Computed values

DFT (PBEsol) run on monoclinic LuYSi2O7 in C2, lattice parameters set to LuInSi2O7 values finished: computed lowest direct band-gap energy E_dir = 4.905 eV
hybrid DFT (HSE06) run on CoCl2, sheet, +3.6% biaxial strain in its plane finished: largest local magnetic moment (spin contribution) = 2.700 Bohr magnetons
DFT (PBEsol) run on monoclinic NbTaO5 in P2/m finished: mean atomic volume = 13.8 Å³/atom
DFT-LDA run on tetragonal TiNbO4 in I-4m2 (remark: doubtful: the smearing may have much effect on the result) finished: DOS within ~0.2 eV of EF = 0.747 states/eV per atom, electron spin polarization in an energy window around EF = 16.35 %, largest local magnetic moment (spin contribution) = 0.108 Bohr magnetons
optB88-vdW run on ReMoS4, freestanding sheet, both in-plane lattice constants changed by +1.6% finished: workfunction = 4.70 eV
PBE+D3(BJ) run on HAlO2 in Cmc21, -0.8% biaxial strain in the (010) plane finished: longest O–neighbour distance in the first coordination sphere = 1.956 Å, relative change in the (010) interplanar spacing = 0.548 %
DFT-LDA run on theta-Al2O3, ε = +1.6% along [010], all other strain components zero finished: computed lowest direct band-gap energy E_dir = 4.888 eV [experimental value: unstrained Al2O3 (α (corundum), R-3c): band gap = 9.0 eV (approximate value)]
PET-OMat-S (machine-learned potential) run on hexagonal CoP6Te2 in P-62m (remark: doubtful: it relaxed to a cell whose proportions differ from the given one's by over 8%) finished: enthalpy of formation = 0.37 eV/atom
PET-OMAD-S (machine-learned potential) run on monoclinic VTi3Hf2N6 in Cm (remark: without LO-TO splitting) finished: ω_max(Γ) = 689 cm-1
DFT (PBEsol) run on orthorhombic WHfO5 in Pmc2_1, lattice parameters set to TiWO5 values finished: directionally averaged hole effective mass (harmonic mean) = 4.808 m_0
DFT (PBE) run on orthorhombic SnRu2Sr3O9 in Cmmm finished: DOS within ~0.4 eV of EF = 0.309 states/eV per atom, electron spin polarization in an energy window around EF = -22.79 %, largest local magnetic moment (spin contribution) = 1.430 Bohr magnetons
DFT (PBE) run on hexagonal Mg2RbCsCl6 in P-6m2, -3% equibiaxial strain in (0001) finished: strain energy Es = 6.647 meV/atom, average in-plane normal stress (+ tensile, − compressive) = -1.194 GPa
DFT (PBE) run on tetragonal FeMnSr2O6 in P4/mmm finished: magnetic moment = 0.67 Bohr magnetons per atom
PBE+D3(BJ) run on monoclinic W4Se5Te3 in Cm, +2.4% equibiaxial strain in (100) finished: directionally averaged hole effective mass (harmonic mean) = 0.855 m_0, strain energy Es = 14.49 meV/atom, average in-plane normal stress (+ tensile, − compressive) = 4.368 GPa
DFT (PBE) run on TaVCSn in Pmm2, at 10 GPa finished: DOS within ~0.2 eV of EF = 0.537 states/eV per atom
hybrid DFT (HSE06) run on trigonal ZrCe2O6 in P-3m1, -0.8% equibiaxial strain in (0001) finished: computed lowest direct band-gap energy E_dir = 3.337 eV
DFT (PBEsol) run on rhombohedral Al8BC5 in R-3m finished: a = 3.366 Å, c-axis lattice parameter = 50.54 Å, density ρ = 2.880 g/cm3, mean nearest-neighbour distance = 1.985 Å, min. C–1NN distance = 1.923 Å, longest C–neighbour distance in the first coordination sphere = 2.195 Å
revPBE run on BaAl4 in I4/mmm (remark: without LO-TO splitting) finished: ω_max(Γ) = 327 cm-1
PBE+D3(BJ) run on monoclinic Bi5Sb3Se12 in Pm finished: enthalpy of formation = -0.34 eV/atom
DFT (PBEsol) run on PX-phase TiPbO3 finished: mean atomic volume = 14.4 Å³/atom [experimental value: volume = 14.65 Å³/atom (293 K, diffraction)]
PET-MAD-S 1.6 (machine-learned potential) run on orthorhombic CdCaAsI in Pmm2 (remark: without LO-TO splitting) finished: ω_max(Γ) = 247 cm-1
vdW-DF-C09 run on trigonal MoWS2Se2 in P3m1 finished: directionally averaged hole effective mass (harmonic mean) = 0.770 m_0
DFT (PBE) run on trigonal Ga2AgLiSi2 in P-3m1, external pressure of 1.5 GPa finished: DOS within ~0.2 eV of EF = 0.207 states/eV per atom
DFT (PBEsol) run on MgZnSSe in P3m1 finished: mean atomic volume = 22.5 Å³/atom